Computed values

- body-centered cubic Rb: DFT-r2SCAN average DOS within approximately ±0.2 eV of the Fermi level 0.819 states/eV per atom, average Fermi velocity 8.249 10⁵ m/s, Drude ħω_p (rms average over x, y and z) 3.814 eV, ρ$_{0λ}$ averaged over transport directions 26.56 10⁻¹⁶ Ω m² [experiment: plasma energy = 3.65 eV (from optical plasma edge, core polarisation neglected)]
- TiV$_{2}$B$_{6}$ (space group R$\bar{3}$m): DFT (LDA) compression modulus 301 GPa
- NaTl-type LiZn: PW91 atomic volume 14.6 Å^3/atom [experiment: volume = 15.14 Å³/atom (diffraction)]
- LaZn (space group Pm$\bar{3}$m): PET-OMat-S (machine-learned potential) (remark: without LO-TO splitting) top zone-centre optical mode 113 1/cm
- TaWCu$_{2}$ (space group Fm$\bar{3}$m): PET-MAD-S 1.6 (machine-learned potential) atomic volume 14.1 Å^3/atom
- HfSiC$_{2}$ (space group P3m1), (0001) biaxial strain, ε$_{∥}$ = +1.6%, ε$_{⊥}$ = 0: optB88-vdW electron effective mass 0.37 m_0
- Ir, under biaxial strain of +1.5% in the (001) plane: DFT-r2SCAN ρ$_{ab}$ (phonon-limited, 300 K) 5.263 μΩ·cm, phonon-limited resistivity along the c axis at 300 K 5.454 μΩ·cm, λ$_{ep}$ 0.465, electron MFP at 300 K 7.622 nm [experiment: unstrained Ir (Fm-3m): resistivity = 5.3 μΩ cm (298 K, near room temperature), electron–phonon coupling constant = 0.34 (by McMillan's formula, from Tc and Debye temperature with mu* = 0.13); unstrained Ir (fcc, Fm-3m): resistivity = 5.3 μΩ cm (273 K)]
- alpha-CsCl (space group Pm$\bar{3}$m): DFT-PBEsol modulus of rigidity (Hill average) 10.91 GPa, Young's modulus (Voigt–Reuss–Hill average) 27.40 GPa, elastic modulus C$_{11}$ 37.77 GPa, elastic modulus C$_{12}$ 9.13 GPa, elastic modulus C$_{44}$ 9.09 GPa, Poisson's ratio ν$_{H}$ in the Hill approximation 0.255 [experiment: shear modulus = 10.1 GPa (298 K, Hill average of single-crystal elastic constants, ultrasonic), Young's modulus = 25 GPa (cubic, polycrystal, 293 K), C11 = 36.6 GPa, C12 = 8.848 GPa (300 K), C44 = 8 GPa (CsCl type, 298 K), Poisson's ratio = 0.27]
- In$_{2}$ScN$_{3}$ (space group P$\bar{3}$m1): DFT-PBEsol (remark: doubtful) one-third of the trace of the high-frequency dielectric tensor 9.635, average lattice thermal conductivity at 300 K 9.655 W m-1 K-1, lattice contribution to the thermal conductivity normal to the c axis at 300 K 10.05 W m-1 K-1, c-axis κ$_{lat}$ at 300 K 8.859 W m-1 K-1, isotopically pure lattice thermal conductivity κ$_{pure}$ at 300 K, averaged over x, y and z 9.661 W m-1 K-1, direction-averaged n(0) 3.104
- Ti2Ag (space group I4/mmm), on the lattice of Zr2Ag: DFT-PBEsol average distance from each atom to its closest neighbor 2.968 Å, mean distance between the titanium site and the 12 closest atoms 3.066 Å
- rock-salt ZnO, at 12 GPa: DFT (LDA) electron effective mass 0.23 m_0 [experiment: ZnO (P63mc) at ambient pressure: electron mass = 0.3 m_e]
- AlB2-type NbB$_{2}$ (space group P6/mmm): DFT-PBEsol electron MFP at 300 K 7.656 nm
- Li (space group Im-3m), started as bcc: DFT (LDA) atomic volume 18.5 Å^3/atom [experiment: volume = 21.61 Å³/atom (293 K, diffraction)]
- Cd$_{3}$STe$_{2}$ (space group I$\bar{4}$m2): PBEsol+D3 atomic volume 29.4 Å^3/atom
- ScAl$_{3}$N$_{4}$ (space group Pm$\bar{3}$m): DFT (LDA) transverse elastic wave velocity in the polycrystal 6.984 km s⁻¹, Debye temperature derived from elastic moduli 1102 K
- AuCu3-type ScIn$_{3}$ (space group Pm$\bar{3}$m): DFT-r2SCAN average DOS within approximately ±0.2 eV of the Fermi level 0.465 states/eV per atom, Drude ħω_p (rms average over x, y and z) 6.256 eV, ρ$_{0λ}$ averaged over transport directions 10.69 10⁻¹⁶ Ω m²
- zinc-blende BP (space group F$\bar{4}$3m), under biaxial strain of -1.2% in the (001) plane: DFT-r2SCAN theoretical E$_{g}$ (direct) 3.536 eV [experiment: BP (F-43m): smallest direct gap = 4.25 eV (film, photo- and electroreflectance)]
- 2H-SnS$_{2}$ (space group P$\bar{3}$m1), (0001) biaxial strain, ε$_{∥}$ = +1%, ε$_{⊥}$ = 0: PBE0@PBE theoretical band gap E$_{g}$ 2.67 eV [experiment: SnS2 (P-3m1): band gap = 2.28 eV (single crystal, p-type, halogen-free vapor transport, 5% excess sulfur)]
- tetragonal perovskite PbTiO$_{3}$: DFT-r2SCAN harmonic mean of the directional hole effective masses 0.513 m_0
- ZrInN$_{2}$ (space group P4/nmm), (2,2) superlattice: DFT-r2SCAN ρ$_{ab}$ (phonon-limited, 300 K) 26.71 μΩ·cm, phonon-limited resistivity along the c axis at 300 K 133.2 μΩ·cm, λ$_{ep}$ 0.722, electron MFP at 300 K 12.96 nm
- AuCuSn$_{2}$ (space group P$\bar{3}$m1): DFT-r2SCAN E$_{form}$ -0.08 eV atom⁻¹
- wurtzite AlN (space group P63mc), at 10 GPa: GW (G₀W₀@PBE) theoretical E$_{g}$ (direct) 6.244 eV [experiment: AlN (2H, P63mc) at ambient pressure: band gap = 6.2 eV (300 K)]
- beta-Sn, (001) biaxial strain, ε$_{∥}$ = +4.5%, ε$_{⊥}$ = 0: DFT-PBEsol lowest optical-branch frequency at the BZ center (negative for an imaginary mode) 33.63 1/cm, ρ$_{ab}$ (phonon-limited, 300 K) 13.83 μΩ·cm, phonon-limited resistivity along the c axis at 300 K 18.82 μΩ·cm, λ$_{ep}$ 1.084, electron MFP at 300 K 5.864 nm [experiment: unstrained Sn (I41/amd): electron–phonon coupling constant = 0.72 (inversion of superconducting tunnelling spectra); unstrained Sn (tetragonal, I41/amd): resistivity = 13.3 μΩ cm (along c, 298 K); unstrained Sn (β, I41/amd): resistivity = 9.9 μΩ cm (single crystal, in the basal plane, 298 K)]
- In2AlP2As (space group I-4m2): DFT-PBEsol E$_{form}$ -0.30 eV atom⁻¹